## L12 Fe<sub>3</sub>Ni, (111) surface plane, t<sub>film</sub> = 6.2 Å
PBEsol results
N(E) within ~0.2 eV of E<sub>F</sub>: 1.317 states/eV per atom
spin polarization near the Fermi level: -63.25 %
largest single-site spin moment (m<sub>max</sub>): 2.756 μB

## C54 TiSi2 (Fddd)
LDA results
a: 4.726 Å
b lattice parameter: 8.116 Å
c-axis lattice parameter: 8.447 Å
volumetric mass density: 4.266 g/cm³
average distance from each atom to its closest neighbor: 2.507 Å
minimum nearest-neighbour distance: 2.501 Å
expt.: a = 4.8, b = 8.27, c = 8.55 Å (quoted from Rosenkranz and Frommeyer, on the paper's own axes), density = 4 g/cm³ (300 K)

## Ga<sub>2</sub>AlPAs<sub>2</sub> (Pm)
GFN1-xTB (tight binding) results
V/N: 22.8 Å³ per atom

## Pd<sub>3</sub>Cu (I4/mmm), (100) surface plane, t<sub>film</sub> = 7.6 Å
LDA results
N(E) within ~0.2 eV of E<sub>F</sub>: 1.383 states/eV per atom